Calculated properties

monoclinic CrRbCl3 (space group C2/c, no. 15)
functional: r2SCAN+rVV10
volumetric mass density: 3.15 g/cm3
energy above the lowest-energy combination of other phases: 16 meV per atom
cohesive energy (E_coh): 3.54 eV per atom

tetragonal Cr5B3 (space group I4/mcm, no. 140)
functional: DFT (r2SCAN)
bulk elastic modulus: 312 GPa

monoclinic CuLaSe2 (space group P21/c, no. 14)
functional: DFT (PBE)
atomic volume: 23.6 Å3/atom
observed: volume = 23.06 Å³/atom (diffraction)

CsV2O5 (space group Ama2)
functional: r2SCAN+U
volumetric mass density: 3.68 g/cm3
observed: CsV2O5 (monoclinic, P21/c): density = 3.87 g/cm³

HfSeS (space group P3m1)
functional: hybrid DFT (HSE06)
theoretical min. direct gap: 2.46 eV

orthorhombic Pd2Ir3Th3 (space group Cmcm, no. 63)
functional: DFT (PBE)
net magnetic moment μ: 0.00 Bohr magnetons per atom

orthorhombic ordered Ga2Se0.5S2.5 (space group Pmm2, no. 25), gap: HSE06, wavelength: 589, thickness: 500
functional: an independent-particle absorption spectrum (r2SCAN+rVV10, shifted to HSE06's gap)
theoretical absorption onset relative to the band gap: 0.78 eV
real refractive index (589 nm): 2.55
optical birefringence at 589 nm: 0.078

orthorhombic TaBiO3S (space group Cmcm, no. 63)
functional: DFT (r2SCAN)
atomic volume: 18.2 Å3/atom

hexagonal Bi2BaO6 (space group P63/mcm, no. 193)
functional: r2SCANh
theoretical bandgap energy: 2.63 eV
observed: Bi2BaO6 (P-31m): band gap = 2.6 eV (powder, 295 K, diffuse reflectance)

trigonal Mo2FeRbO8 (space group P-3m1, no. 164)
functional: DFT (r2SCAN)
volumetric mass density: 3.65 g/cm3
energy above the lowest-energy combination of other phases: -6 meV per atom
cohesive energy (E_coh): 5.37 eV per atom

tetragonal AlTlF4 (space group P4/mmm, no. 123)
functional: DFT (r2SCAN)
theoretical bandgap energy: 4.75 eV

cubic FeBa2Cl6 (space group Fm-3m, no. 225)
functional: DFT (PBE)
theoretical min. direct gap: 0.31 eV

KBe2H5 (space group P321)
functional: DFT (r2SCAN)
net magnetic moment μ: 0.00 Bohr magnetons per atom

tetragonal Ga7Ru6Co3 (space group P4/mmm, no. 123)
functional: DFT (PBE)
ΔEf: -0.21 eV per atom

rhombohedral ReTl3O5 (space group R-3, no. 148)
functional: DFT (r2SCAN)
volumetric mass density: 6.30 g/cm3
cohesive energy (E_coh): 4.34 eV per atom

orthorhombic ZnBa2P2 (space group Ibam, no. 72)
functional: LAK
net magnetic moment μ: 0.00 Bohr magnetons per atom

orthorhombic HgCuRbF6 (space group Cccm, no. 66)
functional: DFT (r2SCAN)
theoretical bandgap energy: 0.75 eV

hexagonal Be2Sc (space group P63/mmc, no. 194)
functional: rev-vdW-DF2
atomic volume: 12.7 Å3/atom

cubic Pt8Rh8Sc6Si7 (space group Fm-3m, no. 225), compare: elements
functional: DFT (PBE)
Eg (PBE): 0.00 eV

triclinic Mn3NaRb2F12 (space group P-1, no. 2)
functional: r2SCAN+U
atomic volume: 15.0 Å3/atom

orthorhombic PbCuAsO5H (space group Pnma, no. 62)
functional: DFT (r2SCAN)
volumetric mass density: 6.56 g/cm3
energy above the lowest-energy combination of other phases: 3 meV per atom
cohesive energy (E_coh): 4.14 eV per atom
observed: density = 6.4 g/cm³ (duftite)

cubic PtCoRb2F6 (space group Fm-3m, no. 225)
functional: r2SCAN+U
volumetric mass density: 5.84 g/cm3
energy above the lowest-energy combination of other phases: 179 meV per atom

KNiCl3 (space group Imma)
functional: r2SCANh
atomic volume: 22.1 Å3/atom
observed: KNiCl3 (P63cm): volume = 23.80 Å³/atom (diffraction)

orthorhombic URbF4 (space group Pnma, no. 62)
functional: DFT (r2SCAN)
atomic volume: 16.7 Å3/atom

cubic CuAgCs2F6 (space group Fm-3m, no. 225)
functional: r2SCAN+rVV10
atomic volume: 15.9 Å3/atom

tetragonal CoBi2O6 (space group P42/mnm, no. 136)
functional: r2SCAN+U
net magnetic moment μ: 0.00 Bohr magnetons per atom

orthorhombic Co5YP3 (space group Pnma, no. 62)
functional: DFT (r2SCAN)
atomic volume: 12.1 Å3/atom

rhombohedral FeNdO3 (space group R-3c, no. 167)
functional: DFT (r2SCAN)
remark: 4f moments left out
site magnetic moment (max.): 3.79 μ_B
Js: 0.00 T
energy advantage of parallel spin alignment over the best alternative arrangement: -326 meV per magnetic atom
observed: FeNdO3 (Pnma): saturation magnetisation = 0.0062 T (orthoferrite, weak net moment); FeNdO3 (orthorhombic perovskite, Pnma): ordered moment = 4.6 μB (for Fe, neutron diffraction)

CePtP (space group P63/mmc)
functional: DFT (r2SCAN)
atomic volume: 20.5 Å3/atom

rhombohedral SnTi5S4 (space group R-3m, no. 166)
functional: DFT (PBE)
atomic volume: 16.0 Å3/atom

orthorhombic In4NaBr5 (space group Amm2, no. 38)
functional: r2SCAN+rVV10
atomic volume: 29.8 Å3/atom

orthorhombic VCdO3 (space group Pnma, no. 62)
functional: hybrid DFT (HSE06)
theoretical bandgap energy: 2.80 eV